Computed values

- ordered Cs0.5Na0.5ZnP (P4mm): PBEsol V/N 23.6 Å³ per atom
- ordered Mg0.5Zn0.5O (P-6m2), at 2 GPa: LDA V/N 10.7 Å³ per atom
- intermetallic Mg2AuAg (Fm-3m): PBEsol C44 59.29 GPa, Poisson's ratio (Voigt–Reuss–Hill average) 0.327, polycrystalline P-wave velocity 3.897 km s⁻¹, vt (polycrystal) 1.974 km s⁻¹, ΘD (elastic) 254.4 K
- zinc scandium tin nitride (ZnSc2SnN4) (I-4): PBEsol incompressibility 145 GPa
- zirconium vanadium nitride (ZrV5N6) (P-3m1): PBEsol C33 490.2 GPa, C44 210.8 GPa, Poisson's ratio (Voigt–Reuss–Hill average) 0.288, polycrystalline P-wave velocity 9.002 km s⁻¹, vt (polycrystal) 4.912 km s⁻¹, ΘD (elastic) 784.7 K
- hexagonal GeSb4Te7 (P-3m1), +2.4% uniaxial strain along [1-100]: rVV10 ΔE vs. the undeformed cell 3.032 meV/atom, uniaxial stress σ (positive in tension) 1.237 GPa
- aluminum antimonide (AlSb): r²SCAN V/N 29.6 Å³ per atom [observed: volume 28.86 Å³/atom (diffraction)]
- yttrium gallium scandium nitride (YGa4ScN6) (P3m1), cell parameters taken from YGa4AlN6: HSE06 calculated Eg (direct) 3.378 eV
- intermetallic TiWCu (P4/nmm), +2.4% (110) biaxial strain: r²SCAN room-temperature resistivity 16.3 μΩ cm
- Mg2Hf2GeO8 (C2): HSE06+BSE binding energy of the lowest zero-momentum exciton 0.817 eV, optical gap (lowest bright exciton) 4.748 eV, index of refraction at 589 nm (excitons included) 1.992
- In5GaP4As2 (P3m1): PBEsol lowest zone-center optical phonon frequency (negative if imaginary) 30.77 cm-1, isotropic average of the lattice thermal conductivity tensor at 300 K 19.00 W/mK, in-plane (⊥ c) lattice thermal conductivity at 300 K 20.35 W/mK, mean phonon thermal conductivity κph at 300 K, excluding phonon-isotope scattering 19.08 W/mK
- cesium rubidium telluride (CsRbTe) (P4/nmm), -1.5% (001) biaxial strain: HSE06 calculated Eg 2.63 eV
- TiSi3C4 (P3m1), under uniaxial strain of +2.4% in the [1-100] direction: HSE06 calculated Eg 1.66 eV
- intermetallic TaPt (P4/mmm): rMS-RPBEl E_form -0.71 eV per atom
- SrGeNb2O8 (C2/m): HSE12s lowest zone-center optical phonon frequency (negative if imaginary) 72.72 cm-1
- TaNb2Te6H3 (Cm): HSE06+D3(BJ) lowest zone-center optical phonon frequency (negative if imaginary) 111.6 cm-1
- intermetallic Ir2AgZn3 (Cmmm): LDA E_form -0.20 eV per atom
- Ti4ZnC2P (P-6m2): PBEsol incompressibility 152 GPa
- CdGaPSe (R3m): PBEsol (remark: doubtful) mean high-frequency relative permittivity 10.39, isotropically averaged refractive index n(λ → ∞) 3.223
- molybdenum copper boride (Mo2CuB2) (Immm): r²SCAN V/N 10.5 Å³ per atom
- zinc cadmium aluminum selenide (Zn2CdAl2Se6) (P1): r²SCAN static dielectric constant ε0 8.9
- Cs4ZnAsP (R3m): PBEsol (remark: doubtful) static dielectric constant ε0 9.4
- cadmium tin sulfide (Cd4SnS5) (Imm2): BEEF-vdW hole effective mass (harmonic mean over directions) 2.491 mₑ
- Na2Pt (Fm-3m): WC calculated Eg 0.59 eV
- intermetallic MgRh3In2 (P-3m1): PBEsol V/N 15.7 Å³ per atom
- AgAu2TeSe3I (Cm), under uniaxial strain of +1.5% in the [001] direction: r2SCAN+SOC ΔE vs. the undeformed cell 0.145 meV/atom, uniaxial stress σ (positive in tension) 0.117 GPa
- ordered W0.8Mo0.2C (P-6m2): r2SCAN+SOC E_form -0.21 eV per atom
- cesium potassium phosphide (CsK2P) (Fm-3m), cell parameters taken from RbK2P: LDA calculated Eg 1.25 eV
- titanium tin platinum sulfide (TiSnPtS6) (R3), +2.4% (0001) biaxial strain: rVV10 (remark: doubtful: the cells may differ in a second way, such as a distortion that only some of them made, so their differences needn't come from the stated change) ΔE vs. the undeformed cell 9.007 meV/atom
- La2Rh4NiPdB2 (I4/mmm): LAK calculated Eg 0.00 eV
- intermetallic ScZrMo4 (F-43m): HSE06 lowest zone-center optical phonon frequency (negative if imaginary) 179.7 cm-1
- La4AsTe3 (Cmmm): BEEF-vdW D(E) averaged from about 0.2 eV below to about 0.2 eV above EF 0.625 states/eV per atom